According to MACE-MPA-0 (machine-learned potential), hafnium titanium nitride (HfTiN₂) (C2/m, no. 12) ((100) biaxial strain, ε = +1.5%) has a volume per atom of 11 A^3/atom.
Experiment gives Li2O (Fm-3m) at ambient pressure an optical gap of 6.6 eV (optical absorption). According to DFT-LDA, Li2O (Pn-3m) (at 2 GPa) has a calculated band-gap energy of 3.0 eV.
At the hybrid DFT (HSE06) level, In₂GaPSb₂ (P3m1, no. 156) (lattice parameters set to In₂GaAsSb₂ values) shows a calculated band-gap energy of 0.0 eV.
At the DFT (r2SCAN) level, MgZnSSe (P3m1, no. 156) (under an applied pressure of 3 GPa) shows a calculated band-gap energy of 2.7 eV.
At the SCAN level, ZrTiGe2O8 (Immm) (remark: doubtful: it includes the strain energy of another functional's geometry) shows a heat of formation of -2.7 eV/atom.
According to DFT (PBE), HfMoWTiO₈ (Pmmm, no. 47) (+2% biaxial strain parallel to (100), zero out-of-plane strain) has a net magnetization of 0.2 Bohr magnetons per atom.
According to DFT (PBE), the Ru-Rh-Pt compound Ru₂RhPt (P2/m, no. 10) (under an applied pressure of 5 GPa) has a volume per atom of 14 A^3/atom.
According to DFT (PBEsol), CdIn2SnO6 (P-6m2) has a density of states N(E) averaged over approximately E_F ± 0.2 eV of 0.098 states/eV per atom.